DFT results

AlBaGeH (space group P3m1) (lattice parameters set to SrAlGeH values) was studied in DFT-PBEsol, where its computed bandgap equals 0.65 eV.
Within r²SCAN+D3(BJ), lithium indate (LiInO₂) (space group P4/nmm) ((001) plane strained biaxially by +0.75%) is found to have a computed bandgap of 1.68 eV. Measurements on unstrained LiInO2 (tetragonal, I41/amd) find a band gap of 4.0 eV (powder, UV-vis diffuse reflectance).
Within DFT-PBE, Ca₂O₆TiZr (space group Amm2) (lattice parameters set to Pb₂ZrTiO₆ values) is found to have a computed bandgap of 2.86 eV.
Within HSE06@PBE, GeSi5N8 (space group I-4) (-0.8% biaxial strain in the (001) plane) is found to have a computed bandgap of 5.12 eV.
Within DFT-PBE, BaCPd₂S (space group P4mm) is found to have a computed bandgap of 0.00 eV.
Within DFT-PBE, CuAl3 (space group C2/m) (+1.2% uniaxial strain along [100]) is found to have a computed bandgap of 0.00 eV.
Within DFT-PBE, CoMnNiPd (space group Pmm2) ((010) plane strained biaxially by -1%) is found to have a computed bandgap of 0.00 eV.
Al₂AsSb (space group R3m) was studied in DFT-PBE, where its computed bandgap equals 0.41 eV.
Within GW (G₀W₀@LDA), LiBaBi (space group P-6m2) is found to have a computed bandgap of 0.68 eV.
Within DFT-PBE, α-chromium sesquioxide ((112̄0) plane strained biaxially by -0.5%) is found to have a computed bandgap of 1.79 eV. Experiment gives unstrained Cr2O3 (R-3c) a band gap of 3.3 eV (crystalline).
Within HSE06@PBE, ditantalum pentoxide (Ta₂O₅) (space group Cmmm) ((100) plane strained biaxially by -2%) is found to have a computed bandgap of 3.96 eV. In the lab, unstrained Ta2O5 (phase not stated) shows a band gap of 4.2 eV (300 K).
Within DFT-PBE, B₂Co₂FeNi (space group Fmm2) is found to have a computed bandgap of 0.00 eV.